{"formula": "Zn2Ca2Sr", "sg": "I4/mmm", "xc": "MACE-MPA-0 (machine-learned potential)", "bulk modulus [GPa]": 24}
{"formula": "wolframite-type MgMoO4", "sg": "P2/c", "case": "Ge substituting for O (next to 1 Mg and 2 Mo), 1 in 16", "xc": "HSE06", "remark": "doubtful: two programs disagree under PBEsol", "computed electronic gap between occupied and empty levels [eV]": 1.697, "highest spin moment of any atom [μB]": 0.556}
{"formula": "BaYAgTe3", "sg": "Cmcm", "case": "Cs substituting for Ba, 1 in 6", "xc": "r2SCAN", "substitution energy [eV]": 2.38}
{"formula": "NbMnO4(100) surface", "sg": "I-4m2", "case": "film 7.8 angstroms in thickness", "xc": "AM05", "remark": "doubtful: it includes the strain energy of another functional's geometry", "surface formation energy [J m⁻²]": 0.59}
{"formula": "ZnAg3Y4", "sg": "P4/mmm", "case": "tin replacing zinc (Sn_Zn), 1 out of 4", "xc": "HSE06", "remark": "doubtful", "substitution energy [eV]": -0.83}
{"formula": "Ni2In2Bi", "sg": "P3m1", "case": "Pb substituting for Bi, 1 in 6", "xc": "AM05", "density of states within about 0.4 eV of the Fermi energy [states/eV per atom]": 0.493}
{"formula": "wolframite-type gallium orthotantalate", "case": "iridium replacing gallium (Ir_Ga), with 25% iridium", "xc": "DD-r²SCANH+SOC", "computed largest energy gap near the Fermi level [eV]": 3.692, "computed electronic gap between occupied and empty levels [eV]": 3.692, "experiment": "undoped GaTaO4 (P2/c): band gap 4.61 eV (powder, diffuse reflectance)"}
{"formula": "orthorhombic magnesium germanium nitride", "sg": "Pna2_1", "case": "zinc replacing germanium (Zn_Ge), 1 out of 8", "xc": "r2SCAN", "net μ_spin per cell [μB]": 2, "highest spin moment of any atom [μB]": 0.407}
{"formula": "BaGd2O4", "sg": "Fd-3m", "case": "neutral Ba interstitial, 28-atom cell", "xc": "r2SCAN", "computed electronic gap between occupied and empty levels [eV]": 0.000}
{"formula": "Au4LaCa3", "sg": "Im-3m", "case": "neutral lanthanum antisite on the gold site (La_Au), 32-atom supercell", "xc": "r2SCAN", "density of states within about 0.4 eV of the Fermi energy [states/eV per atom]": 0.638}
{"formula": "Ti4MnCu", "sg": "P4/mmm", "case": "Zr substituting for Ti (13-fold site), 1 in 16", "xc": "r2SCAN", "substitution energy [eV]": 0.50}
{"formula": "Ca3Pt8In", "sg": "Cm", "case": "Na substituting for Ca (next to 4 Ca and 12 Pt), 1 in 9", "xc": "vdW-DF3-opt2", "density of states within about 0.4 eV of the Fermi energy [states/eV per atom]": 0.440}